Computed values

Within revPBE, a neutral vacant Li site in Li2IrReO6 (R-3, #148) (calculated in a cell of 40 atoms) is found to have a computed widest gap near the Fermi level of 0.207 eV and a computed gap between filled and empty levels of 0.000 eV.
Within LDA, a P-for-Si substitution (next to 3 Si and 1 Sn) in ordered Sn0.25Si0.75 (R3m, #160) (+3% (0001) biaxial strain ({111} of the parent cubic lattice), 1 out of 21 replaced) (remark: doubtful: it includes the strain energy of another functional's geometry) is found to have a substitution energy of 0.28 eV.
MgPbSeTe (R3m, #160) was studied in LAK, where its computed widest gap near the Fermi level equals 0.999 eV and its computed gap between filled and empty levels equals 0.999 eV.
A (1 1 0) slab of D1a MoNi4 (t_film = 4.1 Å) was studied in PBE, where its density of states within about 0.2 eV of the Fermi level equals 1.421 states/eV per atom.
Within r²SCAN+D3(BJ), the (11-20) surface of InGaAs2 (P3m1) (6.3 Å film) is found to have an ionization potential of 5.47 eV.
Within r²SCAN, a neutral Sn vacancy in AuMnSn (F-43m) (24-atom cell) is found to have a mean outward shift of the defect site's first shell of neighbours of 0.022 Å and a largest shift of a host atom of 0.036 Å.
Within PBEsol, a (0 0 1) slab of RuPd2NiGe2 (P-4m2, #115) (t_film = 13.0 Å) is found to have a density of states within about 0.2 eV of the Fermi level of 0.973 states/eV per atom.
Within PBEsol, GaBSb2 (R3m, #160) is found to have a density of states within about 0.4 eV of the Fermi level of 0.082 states/eV per atom.
ordered Al0.75Ga0.25F3 (Im-3m, #229) was studied in PET-MAD-S 1.6 (machine-learned potential), where its volume equals 12.1 Å³ per atom.
Within r²SCAN, As substituting for Se (next to 2 Ga and 4 In) in InGaSe2 (P4/mmm) (1 in 16) is found to have a lattice constant a of 4.024 Å, a lattice constant c of 5.636 Å, a mean distance from the doped site to its 6 nearest neighbours of 2.765 Å and a change in volume per atom of -0.937 %.
A (0 1 0) slab of ZnCd2Hg3S3Te3 (Cm, #8) (t_film = 6.5 Å) was studied in HSE06, where its electron affinity equals 4.07 eV.
A (10-10) slab of RuIr (P-3m1, #164) (t_film = 9.4 Å) was studied in LDA (VWN) (remark: doubtful: it includes the strain energy of another functional's geometry), where its surface energy equals 3.39 J/m².
Within PBEsol, the (101) surface of PtO (P42/mmc) (10.7 Å film) is found to have a work function of 5.71 eV.
Within PET-OMAD-S (machine-learned potential), a neutral vacant Mo site (next to 3 S and 3 Te) in TiMo3S4Te4 (P3m1, #156) (36-atom host supercell, chemical potentials taken from the elemental phases) (remark: doubtful: it includes the strain energy of another functional's geometry) is found to have a formation energy of 3.55 eV.
In experiments on SO3 (Pna21), the volume is 14.49 Å³/atom (diffraction). sulfur trioxide (R-3c, #167) was studied in PET-MAD-S 1.6 (machine-learned potential), where its volume equals 7.6 Å³ per atom.
A neutral vacant Si site (site 1 of 2) in HfZrSi2O8 (I-4m2, #119) (36-atom host supercell, chemical potentials taken from the elemental phases) was studied in PBEsol, where its formation energy equals 15.32 eV.
MgZn3Si4N8 (P1, #1) was studied in PBE+D3(BJ) (remark: doubtful: it includes the strain energy of another functional's geometry), where its formation energy equals -0.93 eV per atom.
Within PBE, Mo3Fe2CoB3 (Amm2, #38) is found to have a density of states within about 0.4 eV of the Fermi level of 0.674 states/eV per atom, a spin polarisation near the Fermi level of 4.01 % and a largest spin moment on one atom of 1.220 μB.
A Ge-for-Al substitution (site 1 of 3) in Al3B5N8 (Cm, #8) (1 of 6 replaced) was studied in PBEsol+D3 (remark: doubtful: it includes the strain energy of another functional's geometry), where its substitution energy equals 3.85 eV.
A (110)-oriented film of boron nitride (~8 Å thick, outermost B replaced by In) was studied in revPBE, where its computed band gap equals 0.00 eV.
A neutral vacant Si site in ordered Sn0.25Si0.25Ge0.5 (P-4m2, #115) (32-atom host supercell, chemical potentials taken from the elemental phases) was studied in WC (remark: doubtful: it includes the strain energy of another functional's geometry), where its formation energy equals 1.91 eV.
A sheet of HfSnS2Se2 (P2/m) (2 layers) was studied in LDA, where its work function equals 6.32 eV.
Within PBE, a (1 0 0) slab of TiPtSi2 (Pmn21, #31) (t_film = 8.1 Å) is found to have a mean distance to the nearest neighbour of 2.514 Å, a distance between the film's outermost nuclei of 6.280 Å and a shortest distance between two atoms of 2.464 Å.
HfTiSiGe (Pm, #6) was studied in PBEsol, where its shortest distance between two atoms equals 2.456 Å.